First-principles data

Calculations on ordered Mg₀.₅Zn₀.₅O [#31] (-1.6% strain applied along the [001] axis) with r2SCAN+rVV10 yield an average volume per atom of 11.7 Å³/atom.
With r2SCAN, we obtain for InGaS₃ (indium gallium sulfide) [#161] a lowest Γ-point phonon frequency excluding acoustic modes (imaginary reported as negative) of 62.73 cm^-1.
Calculations on CoNiGeSi [#99] (fixed PtNiGeSi cell) with PBEsol yield a net magnetic moment μ of 0.06 μB per atom.
With PBEsol, we obtain for AuCd [Pm-3m] (on the lattice of AuZn) (remark: doubtful) a Fermi velocity averaged over the Fermi surface of 15.92 10⁵ m/s.
With PBE, we obtain for intermetallic PtCo₂Al₆ [#71] an average volume per atom of 15.9 Å³/atom.
Calculations on Ga₅AlN₆ (gallium aluminum nitride) [#146] (+0.8% strain applied along the [0001] axis) with MACE-MPA-0 (machine-learned potential) yield an E_strain of 0.775 meV atom⁻¹ and a uniaxial stress (tension positive) of 2.692 GPa.
Calculations on CoFeF₄ (cobalt iron fluoride) [#65] with PBEsol+U yield a calculated energy gap of 2.13 eV.
Calculations on Ga₅Al₂P₂As₅ [#160] (-1.5% strain applied along the [11̄00] axis) with PBE yield a cell length a of 3.972 Å, a c of 68.96 Å, a volumetric mass density of 4.394 g cm⁻³, an average distance from each atom to its closest neighbor of 2.429 Å, a shortest center-to-vertex distance in the Al coordination polyhedron of 2.411 Å and a longest Al bond length in the first coordination shell of 2.482 Å.
With PBEsol, we obtain for InAlO₃ (indium aluminum oxide) [#155] ([0001] axis strained by +2.25%, remaining dimensions unchanged) an average electron effective mass of 0.25 m_0.
Calculations on Lu2Cr12As7 [Pm] with PBE yield a cell length a of 9.729 Å, a lattice parameter b of 3.798 Å, a c of 9.776 Å and an angle β between the conventional lattice vectors a and c of 119.5 °.
Calculations on HfZrMoN₃ (hafnium zirconium molybdenum nitride) [#156] (-2.4% equibiaxial strain in (0001)) with MACE-MPA-0 (machine-learned potential) yield an E_strain of 18.67 meV atom⁻¹ and an average of the two in-plane principal stresses (tension taken as positive) of -11.13 GPa.
Calculations on a freestanding sheet of chromium ditelluride (CrTe₂) with PBE yield a net magnetic moment μ of 0.80 μB per atom.
With r2SCAN, we obtain for CaHf2O5 [Cmcm] (+0.75% biaxial strain in the (001) plane) a cell length a of 3.972 Å, a lattice parameter b of 10.78 Å, a c of 10.85 Å, a volumetric mass density of 6.825 g cm⁻³, an average distance from each atom to its closest neighbor of 2.053 Å and a shortest center-to-vertex distance in the Hf coordination polyhedron of 1.975 Å.
Calculations on intermetallic GaAl₂ [#139] (under 5 GPa pressure) with PBE (remark: without LO-TO splitting) yield a highest optical phonon frequency at Γ of 307 cm^-1.
With PBEsol, we obtain for a freestanding sheet of Sn₂PtS₄Se₂ (under an in-plane biaxial strain of +1.6%) a calculated minimum vertical band gap of 1.731 eV.
Calculations on ordered ReSe₁.₂₅Te₀.₇₅ [#156] with PBE+D3(BJ) (remark: doubtful) yield a largest local magnetic moment (spin contribution) of 0.221 Bohr magnetons.
Calculations on niobium arsenide (NbAs) [#109] with r2SCAN yield an average volume per atom of 17.6 Å³/atom. Measurements on NbAs (I41md) find a volume of 17.39 Å³/atom (diffraction).
With LDA, we obtain for lanthanum scandate (LaScO₃) [#156] a calculated energy gap of 3.55 eV. In experiments on LaScO3 (Pnma), the band gap is 6.0 eV (onset of optical conductivity).
With SevenNet-l3i5 (machine-learned potential), we obtain for intermetallic W₂Rh₃Co₃ [#38] (+1% strain applied along the [001] axis) an average volume per atom of 13.5 Å³/atom.
With SCC-DFTB (tight binding), we obtain for hcp silver (+1.5% (112̄0) biaxial strain, out-of-plane dimension fixed) a DOS near EF (about ±0.2 eV) of 0.359 states/eV per atom, a Fermi velocity averaged over the Fermi surface of 11.11 10⁵ m/s, an E_strain of 6.087 meV atom⁻¹ and an average of the two in-plane principal stresses (tension taken as positive) of 3.194 GPa.
Calculations on CdZn3Te4 [Cm] (-1.5% biaxial strain in the (001) plane) with Stillinger-Weber (force field) yield an average volume per atom of 29.2 Å³/atom.
With PBEsol, we obtain for stannite Cu2HgGeS4 [I-42m] an average volume per atom of 19.5 Å³/atom. In experiments on it, the volume is 19.84 Å³/atom (diffraction).
Calculations on B4SbAs2P [P-42m] with PBE+D3(BJ) yield an orientationally averaged effective hole mass (harmonic average) of 0.249 m_0.
Calculations on B11 TiCu with PBE yield an average volume per atom of 14.4 Å³/atom. Measurements on it find a volume of 14.22 Å³/atom (diffraction).